Crystal	Space group	System	Method	Volume [Å³ per atom]	experiment
HfZr3N2	P-3m1	no spin	r2SCAN	16.2	-
BaMgPF	P4/nmm	-	r2SCAN	22.2	-
K<sub>4</sub>CS<sub>4</sub>	P-43m	no spin	HSEsol	26.1	-
Ca<sub>3</sub>AsP<sub>2</sub>	P-62m	-	r2SCAN	24.9	-
Pt3Sb	I4/mmm	-	r2SCAN	16.9	-
Li<sub>4</sub>FeNbW<sub>2</sub>O<sub>12</sub>	P1	-	r²SCAN+U	10.2	-
erbium palladium silicide (ErPd2Si2)	I4/mmm	-	r2SCAN	16.7	volume = 16.34 Å³/atom (diffraction)
PbZr<sub>4</sub>N<sub>3</sub>	P6<sub>3</sub>/mmc	-	r2SCAN	14.9	-
Co6AlGe	P4/mmm	-	r2SCAN	11.3	-
Ti<sub>4</sub>Ni<sub>2</sub>O	Fd-3m	-	r2SCAN	12.8	volume = 12.98 Å³/atom (diffraction)
ZrNi<sub>15</sub>Sb<sub>4</sub>	P2/c	-	r2SCAN	12.6	-
Na<sub>3</sub>AsS<sub>3</sub>	P2<sub>1</sub>3	-	r2SCAN	22.0	volume = 22.45 Å³/atom (diffraction)
orthorhombic SrSnO3	Pnma	-	PBEsol	13.2	volume = 13.07 Å³/atom (diffraction)
Nd<sub>2</sub>GaTe	R-3m	-	r2SCAN	30.5	-
HoAgS<sub>2</sub>	P3m1	-	r²SCAN+rVV10	22.7	HoAgS2 (P21): volume = 21.78 Å³/atom (diffraction)
Zn8GaAl15O32	R-3m	-	r²SCANh	9.4	-
InNbO<sub>3</sub>	R-3	-	HSE06	19.0	-
La2InSi2	Pbam	-	r2SCAN	25.6	-
KTP-type KSnO(AsO<sub>4</sub>)	-	-	HSE06	15.6	-
MgHgZn<sub>2</sub>S<sub>4</sub>	I-42m	-	r2SCAN	21.8	-
TmMg<sub>7</sub>	I4/mmm	-	r2SCAN	23.6	-
VSiO<sub>3</sub>	C2/c	-	r²SCAN+U	10.5	-
CeCo2GeC	Cmcm	-	r2SCAN	14.0	-
RuAl<sub>15</sub>Bi<sub>8</sub>As<sub>8</sub>	C2	-	r²SCAN+rVV10	26.7	-
Co<sub>2</sub>Ir	P6<sub>3</sub>/mmc	-	r2SCAN	12.3	-
Sc<sub>5</sub>Ru<sub>3</sub>	P6<sub>3</sub>/mcm	-	r2SCAN	18.8	-
double perovskite Cs2AgAlBr6	Fm-3m	-	HSEsol	30.3	-
Pd<sub>2</sub>ZnSi	Cmcm	-	r2SCAN	14.2	-
Co<sub>17</sub>Ge<sub>7</sub>O<sub>32</sub>	P-43m	-	HSE06	10.3	-
CsLaCdS3	Cmcm	-	HSE06	31.8	-
AgZnInSe<sub>3</sub>	C222<sub>1</sub>	-	r²SCAN+rVV10	25.7	-
Ba3MgSb2O9	P63/mmc	-	r²SCAN+rVV10	14.2	volume = 14.21 Å³/atom (diffraction)